DFT results

[WC] nickeline (NiAs) in P6₃/mmc: density of states within about 0.2 eV of the Fermi level = 0.559 states/eV per atom, mean Fermi velocity = 5.790 10⁵ m/s
[PBEsol] SnN3 in R-3m (remark: doubtful): density of states within about 0.2 eV of the Fermi level = 0.102 states/eV per atom
[PBE] rock-salt HfC in Fm3̄m, at 8 GPa: density of states within about 0.2 eV of the Fermi level = 0.141 states/eV per atom
[PBEsol] fcc NiH: density of states within about 0.2 eV of the Fermi level = 0.395 states/eV per atom, mean Fermi velocity = 4.295 10⁵ m/s, Drude plasma energy (mean over directions) = 5.796 eV, resistivity times mean free path, ρλ (mean over directions) = 6.891 10⁻¹⁶ Ω m²
[WC] TiTaCu2 in Pmmm, on the lattice of TiTaAl2: density of states within about 0.2 eV of the Fermi level = 1.095 states/eV per atom, mean Fermi velocity = 3.673 10⁵ m/s
[revPBE] α-Ti in P6₃/mmc, +1.5% biaxial strain in the (0001) plane: density of states within about 0.2 eV of the Fermi level = 1.052 states/eV per atom, mean Fermi velocity = 2.790 10⁵ m/s
[PBE] Al₅Mo₃ in P4/mmm: density of states within about 0.2 eV of the Fermi level = 0.721 states/eV per atom
[vdW-DF-cx] AlB2-type MgB2 in P6/mmm, +1.6% uniaxial strain along [0001], other dimensions held: density of states within about 0.2 eV of the Fermi level = 0.239 states/eV per atom, mean Fermi velocity = 8.222 10⁵ m/s, energy relative to the unstrained cell = 2.369 meV/atom, uniaxial stress, positive in tension = 4.343 GPa
[r2SCAN] NiB in Cmcm, +3% biaxial strain in the (001) plane, other dimensions held: density of states within about 0.2 eV of the Fermi level = 0.297 states/eV per atom, mean Fermi velocity = 4.537 10⁵ m/s, Drude plasma energy (mean over directions) = 4.870 eV, resistivity times mean free path, ρλ (mean over directions) = 11.21 10⁻¹⁶ Ω m², energy relative to the unstrained cell = 26.26 meV/atom, mean in-plane stress, positive in tension = 16.52 GPa
[PBE] Ti2AlN in P63/mmc, +1% biaxial strain in the (0001) plane: density of states within about 0.2 eV of the Fermi level = 0.483 states/eV per atom, energy relative to the unstrained cell = 2.415 meV/atom, mean in-plane stress, positive in tension = 3.143 GPa
[PBE] rock-salt ZrC in Fm3̄m: density of states within about 0.2 eV of the Fermi level = 0.151 states/eV per atom, mean Fermi velocity = 5.640 10⁵ m/s, Drude plasma energy (mean over directions) = 3.173 eV, resistivity times mean free path, ρλ (mean over directions) = 31.30 10⁻¹⁶ Ω m²
[PBEsol] white tin (Sn): density of states within about 0.2 eV of the Fermi level = 0.470 states/eV per atom, mean Fermi velocity = 12.90 10⁵ m/s, Drude plasma energy (mean over directions) = 9.170 eV, Drude plasma energy (in the basal plane) = 9.463 eV, Drude plasma energy (along c) = 8.554 eV, resistivity times mean free path, ρλ (mean over directions) = 8.213 10⁻¹⁶ Ω m²
[PBEsol] antiperovskite ZnCNi₃: density of states within about 0.2 eV of the Fermi level = 0.817 states/eV per atom, shear modulus (Hill average) = 66.97 GPa, Young's modulus (Hill average) = 182.4 GPa, elastic constant C11 = 398.8 GPa, elastic constant C12 = 130.0 GPa, elastic constant C44 = 40.31 GPa
[PBEsol] Nb₂BAs in P6₃/mmc, on the lattice of Nb2CAs: density of states within about 0.2 eV of the Fermi level = 0.281 states/eV per atom
[WC] D022 Ni₃Ta in I4/mmm: density of states within about 0.2 eV of the Fermi level = 0.372 states/eV per atom, mean Fermi velocity = 4.396 10⁵ m/s
[PBEsol] AlTi₃C in Pm3̄m: density of states within about 0.2 eV of the Fermi level = 0.578 states/eV per atom, Drude plasma energy (mean over directions) = 3.107 eV, resistivity times mean free path, ρλ (mean over directions) = 15.98 10⁻¹⁶ Ω m²
[PBEsol] L12 Pd₃Sc: density of states within about 0.2 eV of the Fermi level = 0.665 states/eV per atom, mean Fermi velocity = 3.681 10⁵ m/s, shear modulus (Hill average) = 71.22 GPa, Young's modulus (Hill average) = 187.3 GPa, elastic constant C11 = 228.8 GPa, elastic constant C12 = 138.6 GPa
[PBEsol] NaCl-type ScP: density of states within about 0.2 eV of the Fermi level = 0.133 states/eV per atom, shear modulus (Hill average) = 65.90 GPa, Young's modulus (Hill average) = 163.3 GPa, elastic constant C11 = 241.2 GPa, elastic constant C12 = 35.89 GPa, elastic constant C44 = 48.60 GPa
[PBEsol] Ag in Im3̄m (remark: doubtful): density of states within about 0.2 eV of the Fermi level = 0.280 states/eV per atom
[LDA] Ag₂RhIr in P3m1: density of states within about 0.2 eV of the Fermi level = 0.872 states/eV per atom, mean Fermi velocity = 4.001 10⁵ m/s
[SCAN] CsCl-type AuSc: density of states within about 0.2 eV of the Fermi level = 0.553 states/eV per atom, mean Fermi velocity = 6.842 10⁵ m/s
[LDA] NiCuSn in P3m1: density of states within about 0.2 eV of the Fermi level = 0.540 states/eV per atom, mean Fermi velocity = 5.846 10⁵ m/s
[WC] Hf2NbN3 in P-3m1: density of states within about 0.2 eV of the Fermi level = 0.335 states/eV per atom
[PBE] Os in P6₃/mmc, +0.75% shear strain between [0001] and [1-100]: density of states within about 0.2 eV of the Fermi level = 0.614 states/eV per atom, mean Fermi velocity = 7.729 10⁵ m/s, energy relative to the unstrained cell = 0.634 meV/atom, shear stress = 1.904 GPa
[r2SCAN] SnPt₂Hf in Fm3̄m: density of states within about 0.2 eV of the Fermi level = 0.474 states/eV per atom, mean Fermi velocity = 6.900 10⁵ m/s
[PBE] MoP in P-6m2: density of states within about 0.2 eV of the Fermi level = 0.415 states/eV per atom, mean Fermi velocity = 5.903 10⁵ m/s
[LDA] hcp Mg in P6₃/mmc: density of states within about 0.2 eV of the Fermi level = 0.419 states/eV per atom
[rev-vdW-DF2] AlB2-type ZrB₂: density of states within about 0.2 eV of the Fermi level = 0.097 states/eV per atom
[PBE] rock-salt TaC in Fm-3m: density of states within about 0.2 eV of the Fermi level = 0.311 states/eV per atom, mean Fermi velocity = 9.659 10⁵ m/s, Drude plasma energy (mean over directions) = 8.298 eV, resistivity times mean free path, ρλ (mean over directions) = 6.960 10⁻¹⁶ Ω m²; vs observed: plasma energy 7.9 eV (fit to optical phase data)
[r2SCAN] AlB2-type TaB2 in P6/mmm: density of states within about 0.2 eV of the Fermi level = 0.330 states/eV per atom, mean Fermi velocity = 8.981 10⁵ m/s
[r2SCAN] VCl2 in Fm-3m: density of states within about 0.2 eV of the Fermi level = 0.858 states/eV per atom, mean Fermi velocity = 1.731 10⁵ m/s, spin polarisation near the Fermi level = 100 %, largest spin moment on one atom = 2.755 μB
[r2SCAN] W₂Nb in I4/mmm: density of states within about 0.2 eV of the Fermi level = 0.376 states/eV per atom, mean Fermi velocity = 8.419 10⁵ m/s, Drude plasma energy (mean over directions) = 6.920 eV, Drude plasma energy (in the basal plane) = 7.136 eV, Drude plasma energy (along c) = 6.464 eV, resistivity times mean free path, ρλ (mean over directions) = 9.721 10⁻¹⁶ Ω m²